First-principles data

Crystal  Space group  System  Functional  Remark  Result  experimental value
hexagonal Cu2Sr  P6/mmm, #191  -  r2SCAN  -  volume 22.0 Å³ per atom  -
trigonal RhZn3CuO5  P3m1, #156  -  r2SCAN  -  net magnetic moment μ 0.00 Bohr magnetons per atom  -
monoclinic ordered Ba0.5Sr0.5TiO3  Cm, #8  -  HSE06  -  low-frequency dielectric constant 62.6  Ba0.5Sr0.5TiO3 (alloy, Pm-3m): static permittivity = 1077 (RLC bridge at 1 kHz)
rhombohedral potassium calcium iodide  R-3, #148  -  r²SCAN+rVV10  -  volume 43.8 Å³ per atom  -
Mg2ScSbO6  R3  -  r2SCAN  -  net magnetic moment μ 0.00 Bohr magnetons per atom  -
monoclinic ReRhAs2Te2  P2_1, #4  -  r²SCAN+rVV10  -  net magnetic moment μ 0.00 Bohr magnetons per atom  -
cubic TlPdTiLi  F-43m, #216  -  r2SCAN  -  theoretical Eg^dir 1.05 eV  -
Tm4IrHg3  P4/mmm  -  r2SCAN  -  crystal density 13.42 g cm⁻³; energy relative to the most stable decomposition products 16 meV/atom; total DOS at the Fermi energy 0.53 per eV per atom  -
cubic PtLi2Ge  F-43m, #216  -  PBEsol  -  room-temperature resistivity 11.7 μΩ·cm  -
marcasite-type ruthenium diantimonide  Pnnm, #58  temperature: 300  Boltzmann equation in PET-OMAD (on a structure that the potential relaxed and DFT didn't)  -  phonon mean-free-path at a normalised accumulated thermal conductivity of 0.5 at 300 K (Peierls–Boltzmann equation, ML interatomic potential) 52.9 nm  -
SiHBr  P21/m  -  r²SCAN+D4  -  net magnetic moment μ 0.00 Bohr magnetons per atom  -
orthorhombic Ga4As3SCl  Pmn2_1, #31  -  vdW-DF3-opt2  -  theoretical E_gap 0.57 eV  -
monoclinic Hg2CN2Cl2  P2_1/c, #14  -  r2SCAN  -  crystal density 5.96 g cm⁻³; energy relative to the most stable decomposition products 296 meV/atom; energy of cohesion 3.07 eV/atom  -
tetragonal BeLi2SiS4  I-4, #82  -  HSE06  -  formation energy per atom -1.19 eV/atom  -
monoclinic sodium hexafluorovanadate(III)  C2/m, #12  -  r²SCAN+U  the magnetic order is undecided  site magnetic moment (max.) 1.53 μB; saturation magnetization 0.18 T; energy of the lowest non-ferromagnetic order relative to the ferromagnetic state 0.0 meV per magnetic atom  -
monoclinic zinc phosphorus trisulfide  C2/m, #12  -  r²SCAN+rVV10 with independent particles and HSE06's gap, at long wavelengths  -  Δn(ω→0) in the IPA 0.333; n(0) (IPA) 2.49  -
monoclinic Pb2TeO5  C2/c, #15  -  HSE06  -  theoretical Eg^dir 3.65 eV  -
sodium sulfate-III  -  -  r2SCAN  -  ε_inf 2.22; minimum optical vibrational frequency 28 1/cm; highest zone-centre phonon wavenumber with the longitudinal-optical (LO) correction 1224 1/cm  -
VO(OH)2  Amm2  -  r²SCAN+rVV10  -  volume 8.3 Å³ per atom  -
tetragonal Bi2Pt2Li3  I-42d, #122  -  r²SCAN+rVV10  -  solar absorptance αs (flat surface) 37 %; ωp,mid/ωp,max (principal values) 1  -
arsenopyrite-type FeAsTe  -  -  r2SCAN  -  formation energy per atom -0.01 eV/atom  -
WI4F2  I4/m  -  r²SCAN+rVV10  -  formation energy per atom -1.01 eV/atom  -
rhombohedral Pd5Mg3Lu2  R-3m, #166  -  r2SCAN  -  formation energy per atom -0.80 eV/atom  -
BiTe  P-3m1  -  r²SCAN+rVV10  -  −ε′/ε″ (633 nm) 0.00; reflectivity R(λ = 633 nm) 66 %  -